Computed values

Crystal & Space group & System & lab value & Theory & Volume per atom [Å3/atom] \\
\hline
CuPt-ordered Ga$_2$PAs & - & - & - & PBE & 22.4 \\
ScYO3 & P63/mmc & at 6 GPa & - & PET-OMat-S+D3(BJ) (machine-learned potential) & 13.5 \\
Ga7BAs8 & Pm & - & - & PBEsol & 21.3 \\
tetragonal BaSrTi$_2$O$_6$ & P4mm & +2.4% uniaxial deformation along [100] & - & rigid-ion Morse (force field) & 12.5 \\
trigonal Ni$_3$Ag$_2$Cu$_3$Pd$_4$ & P3m1 & - & - & PBEsol & 13.2 \\
rhombohedral In$_4$P$_2$NSb & R3m & - & - & r2SCAN & 25.1 \\
trigonal Si$_2$CGe & P3m1 & -1.5% (0001) biaxial strain & - & GFN1-xTB (tight binding) & 16.2 \\
CrCS & Pmn21 & -0.5% uniaxial strain along [001] & - & PBEsol & 10.7 \\
trigonal TiTaWCo$_9$ & P3m1 & -1.2% uniaxial deformation along [0001] & - & EAM (force field) & 12.4 \\
Al2AsSb & R3m & +1.5% biaxial strain in the (0001) plane & - & LDA & 26.1 \\
NiTi & R-3m & - & NiTi (P21/m): volume 13.70 Å³/atom (diffraction) & LDA & 12.8 \\
MoSSe & P3m1 & - & - & PBE+D3(BJ) & 18.5 \\